Calculated properties

Formula & Space group & Case & experimental value & Theory & Remark & Result \\
\hline
CsCl-type USb & - & As_Sb defect, 1 out of 16 & - & r2SCAN & - & DOS near E_F (about ±0.4 eV) 1.090 states/eV per atom; electron spin polarization in an energy window around E_F 78.36 %; total spin moment m_s of the cell 48.21 μB; largest local magnetic moment (spin contribution) 2.700 μB \\
triclinic Mg₆InBi₅ & P1̄, triclinic & (010) face, t_film = 19.6 Å & - & HSE06 & - & DOS near E_F (about ±0.2 eV) 0.201 states/eV per atom \\
trigonal GeTe & P3m1, trigonal & two-dimensional crystal, 3-layer-thick film & - & rVV10 & doubtful: the gap is so narrow that the bands may be crossed or inverted & computed E_g^dir 0.608 eV \\
GeGaSbSe & P3m1 & sheet, 1 layer & - & rVV10 & - & energy of cleavage 0.38 J/m2 \\
LaRu2Zn2C & P4/mmm & neutral Ru vacancy, 24-atom cell, from the pure elements & - & MS-PBEl & doubtful: it includes the strain energy of another functional's geometry & formation energy 2.24 eV \\
rhombohedral Li₂AgTlCl₆ & R3, rhombohedral & Al_Tl defect, 1 out of 4 & - & PBEsol & - & substitutional energy -3.25 eV \\
monoclinic GaCl & C2/m, monoclinic & two-dimensional crystal, 4-layer-thick film & - & r²SCAN+D3(BJ) & - & average nearest-neighbor distance 2.401 Å; thickness t measured between outermost atomic centres 19.80 Å; average layer-to-layer distance 5.478 Å \\
Sb2Se3 & P21/m & (010) surface, 4.0 Å film & Sb2Se3 (orthorhombic, Pbnm setting, Pnma): ionisation energy 5.13 eV ((100) face, XPS valence band edge and secondary electron cut-off) & LDA & - & VBM depth below vacuum 5.52 eV \\
rhombohedral IrNi₂AgO₆ & R3, rhombohedral & Co_Ni defect (3-fold site), 12.5% Co doping & - & r2SCAN & doubtful & unit-cell edge length a 5.139 Å; lattice parameter c 13.93 Å; average distance from the impurity site to the 3 nearest atoms 1.946 Å; relative change in volume per atom 0.061 % \\
CaLa2CSn & P2/m & Si substituting for Sn, 1 in 6 & - & r2SCAN & - & substitutional energy 1.15 eV \\
monoclinic Ca₂MnSbO₆ & P2₁/m, monoclinic & Pt_Mn defect, 1 out of 4 & - & PBEsol+DMFT & not the ground state & long-time d-shell moment in the paramagnet (maximum over sites) 4.668 μB; maximum instantaneous local moment of a d shell 4.704 μB \\
tetragonal RhSn₂ & I4/mcm, tetragonal & (101) face, t_film = 4.2 Å & - & BEEF-vdW & - & DOS near E_F (about ±0.2 eV) 0.648 states/eV per atom \\
LuScHfO5 & Cmc21 & N substituting for O (site 2 of 5), 1 in 20 & - & optPBE-vdW & doubtful: it includes the strain energy of another functional's geometry & substitutional energy 5.66 eV \\
orthorhombic Cr₅Co & Cmmm, orthorhombic & (100) face, t_film = 4.0 Å & - & r2SCAN & doubtful: the cells may be in different spin or electronic states, so their differences needn't come from the stated change & net magnetic moment μ 0.38 μ_B/atom \\
Zr5Ti3N8 & Cmm2 & neutral Zr vacancy (site 4 of 4), 32-atom cell, from the pure elements & - & r2SCAN & - & formation energy 2.67 eV \\
SrIn6Ga2 & P4/mmm & - & - & r²SCAN+D3(BJ) & - & DOS near E_F (about ±0.4 eV) 0.410 states/eV per atom \\
monoclinic Y₃Ni₇Ge₄ & C2/m, monoclinic & - & - & HISS & - & DOS near E_F (about ±0.4 eV) 0.422 states/eV per atom \\
MgCu2GeTe4 & I-42m & Hg substituting for Cu, 1 in 10 & - & r2SCAN & - & unit-cell edge length a 6.204 Å; lattice parameter c 12.11 Å; average distance from the impurity site to the 4 nearest atoms 2.831 Å; relative change in volume per atom 2.401 % \\
orthorhombic TaV₅CrGa & Pmm2, orthorhombic & - & - & r2SCAN & - & enthalpy of formation -0.06 eV per atom \\
orthorhombic Ba₅Se₂S₂Te & Immm, orthorhombic & - & - & MACE-MPA-0 (machine-learned potential) & - & volume per atom 37.1 Å^3/atom \\
monoclinic SnSi₃ & Cm, monoclinic & - & - & HSE06 & - & computed band gap 0.65 eV \\
tetragonal Pd₅Cu₄ & I4/mmm, tetragonal & (110) face, t_film = 22.7 Å & - & PET-OMat-S (machine-learned potential) & - & surface energy γ 1.50 J/m2 \\
monoclinic W₃Si₅C₈ & Pm, monoclinic & N_C defect (site 6 of 8), 1 out of 16 & - & r2SCAN & doubtful: the cells may differ in a second way, such as a distortion that only some of them made, so their differences needn't come from the stated change & substitutional energy -1.03 eV \\
Heusler ZrCu₂In & - & - & - & HSE06 & doubtful: it includes the strain energy of another functional's geometry & enthalpy of formation -0.30 eV per atom \\